W2RuPt (#47) was studied in PBEsol, where its density of states within about 0.2 eV of the Fermi level equals 0.578 states/eV per atom, its mean Fermi velocity equals 5.056 10⁵ m/s, its shear modulus (Hill average) equals 164.2 GPa, its Young's modulus (Hill average) equals 421.2 GPa, its Drude plasma energy (mean over directions) equals 6.283 eV and its resistivity times mean free path, ρλ (mean over directions) equals 8.768 10⁻¹⁶ Ω m².
Pt2IrSi3 (#123) was studied in LDA (VWN), where its density of states within about 0.2 eV of the Fermi level equals 0.444 states/eV per atom.
La3CuGe3 (Imm2) was studied in TASK, where its density of states within about 0.2 eV of the Fermi level equals 0.697 states/eV per atom.
Within r2SCAN+rVV10, Y3TiN4 (#65) (in the unit cell of Y3ZrN4) is found to have a density of states within about 0.2 eV of the Fermi level of 0.225 states/eV per atom.
Nb2MoAl (Ama2) (on the lattice of W2MoAl) was studied in HSE06, where its density of states within about 0.2 eV of the Fermi level equals 0.764 states/eV per atom.
Within optB88-vdW, Ge3C (#160) (-2.25% [11-20] uniaxial strain) is found to have a density of states within about 0.2 eV of the Fermi level of 0.146 states/eV per atom.
Within PBEsol+SOC, Ta3In (#223) is found to have a density of states within about 0.2 eV of the Fermi level of 1.503 states/eV per atom.
Zr4W (#87) was studied in HSE06, where its density of states within about 0.2 eV of the Fermi level equals 0.921 states/eV per atom.
LaCo5Al2 (#139) was studied in HSE06, where its density of states within about 0.2 eV of the Fermi level equals 0.451 states/eV per atom, its spin polarisation near the Fermi level equals -25.92 % and its largest spin moment on one atom equals 1.965 μB.
Pt2CuSi (#123) was studied in HSE06, where its density of states within about 0.2 eV of the Fermi level equals 0.269 states/eV per atom and its mean Fermi velocity equals 7.443 10⁵ m/s.
Co2Ni3Ag (#123) (+1.5% isotropic strain within the (001) plane) was studied in LDA, where its density of states within about 0.2 eV of the Fermi level equals 1.124 states/eV per atom, its spin polarisation near the Fermi level equals -73.38 % and its largest spin moment on one atom equals 1.805 μB.
Within r2SCAN+SOC, TiNbCN (#166) is found to have a density of states within about 0.2 eV of the Fermi level of 0.337 states/eV per atom.
Within r2SCAN, MoCo3Si4 (R3) is found to have a density of states within about 0.2 eV of the Fermi level of 0.692 states/eV per atom.
LiRhTe2 (#164) was studied in TASK, where its density of states within about 0.2 eV of the Fermi level equals 0.134 states/eV per atom.
Sr2RuGa (#160) was studied in r2SCAN, where its density of states within about 0.2 eV of the Fermi level equals 0.819 states/eV per atom, its Drude plasma energy (mean over directions) equals 3.770 eV, its Drude plasma energy (in the basal plane) equals 4.052 eV, its Drude plasma energy (along c) equals 3.130 eV, its resistivity times mean free path, ρλ (mean over directions) equals 15.96 10⁻¹⁶ Ω m² and its resistivity times mean free path, ρλ (in the basal plane) equals 14.56 10⁻¹⁶ Ω m².
Within WC, FeNi2Te4 (C2/m) is found to have a density of states within about 0.2 eV of the Fermi level of 0.853 states/eV per atom.
Within r2SCAN, BaAuIn2Ge (I4mm) (on the lattice of BaAuAl2Ge) is found to have a density of states within about 0.2 eV of the Fermi level of 0.254 states/eV per atom, a Drude plasma energy (mean over directions) of 4.367 eV, a Drude plasma energy (in the basal plane) of 5.029 eV, a Drude plasma energy (along c) of 2.572 eV, a resistivity times mean free path, ρλ (mean over directions) of 21.77 10⁻¹⁶ Ω m² and a resistivity times mean free path, ρλ (in the basal plane) of 16.83 10⁻¹⁶ Ω m².
When unstrained FeC2N2S2 (C2/m) is measured, the ordered moment is 4.95 μB (for Fe, 10 K, neutron powder diffraction). Within LDA, FeC2N2S2 (#12) (-1.5% [100] uniaxial strain) (remark: not the ground state) is found to have a density of states within about 0.2 eV of the Fermi level of 0.625 states/eV per atom, a spin polarisation near the Fermi level of -69.20 % and a largest spin moment on one atom of 3.319 μB.
Within HSE06, RuRh3Pt4 (#123) is found to have a density of states within about 0.2 eV of the Fermi level of 0.764 states/eV per atom.
Within PBEsol, B11 TiAu (P4/nmm) is found to have a density of states within about 0.2 eV of the Fermi level of 0.517 states/eV per atom, a mean Fermi velocity of 4.132 10⁵ m/s, a Drude plasma energy (mean over directions) of 4.014 eV, a Drude plasma energy (in the basal plane) of 4.424 eV, a Drude plasma energy (along c) of 3.032 eV and a resistivity times mean free path, ρλ (mean over directions) of 13.86 10⁻¹⁶ Ω m².
Within WC, TiPtCu (#129) is found to have a density of states within about 0.2 eV of the Fermi level of 0.418 states/eV per atom.
Within PBEsol, PtAg3 (#221) is found to have a density of states within about 0.2 eV of the Fermi level of 0.343 states/eV per atom and a mean Fermi velocity of 8.386 10⁵ m/s.
Within AM05, NiCuGe (#38) is found to have a density of states within about 0.2 eV of the Fermi level of 0.528 states/eV per atom.
Within optB88-vdW, TaNbVN3 (#174) is found to have a density of states within about 0.2 eV of the Fermi level of 0.259 states/eV per atom.
Within r2SCAN+SOC, ScTiCo4Al2 (#123) is found to have a density of states within about 0.2 eV of the Fermi level of 0.416 states/eV per atom, a largest spin moment on one atom of 0.517 μB and a largest orbital moment on one atom, in size of 0.008 μB.
HfNb2TaC4 (#47) was studied in PBEsol, where its density of states within about 0.2 eV of the Fermi level equals 0.349 states/eV per atom, its shear modulus (Hill average) equals 216.4 GPa, its Young's modulus (Hill average) equals 526.0 GPa, its Poisson's ratio (Hill average) equals 0.215, its longitudinal speed of sound in a polycrystal equals 7.386 km/s and its transverse speed of sound in a polycrystal equals 4.448 km/s.
Within LDA, Ag2CdSiSe2Te2 (#42) is found to have a density of states within about 0.2 eV of the Fermi level of 0.054 states/eV per atom.
CaTaN2 (#166) was studied in HISS, where its density of states within about 0.2 eV of the Fermi level equals 0.247 states/eV per atom and its mean Fermi velocity equals 7.407 10⁵ m/s.
Within HSE06, TaV3N4 (#35) is found to have a density of states within about 0.2 eV of the Fermi level of 0.045 states/eV per atom.
HfRh (#63) was studied in r2SCAN-L, where its density of states within about 0.2 eV of the Fermi level equals 0.592 states/eV per atom and its mean Fermi velocity equals 4.209 10⁵ m/s.
Co2AlSi (#123) was studied in PBEsol, where its density of states within about 0.2 eV of the Fermi level equals 0.377 states/eV per atom, its mean Fermi velocity equals 4.476 10⁵ m/s, its spin polarisation near the Fermi level equals 30.96 %, its shear modulus (Hill average) equals 115.1 GPa, its Young's modulus (Hill average) equals 293.9 GPa and its elastic constant C11 equals 392.6 GPa.
Ti4AuZnC2 (P-6m2) was studied in HSE06 (remark: doubtful: the average over energy may be far from the value at the Fermi level itself, and can even change the other way), where its density of states within about 0.2 eV of the Fermi level equals 0.500 states/eV per atom.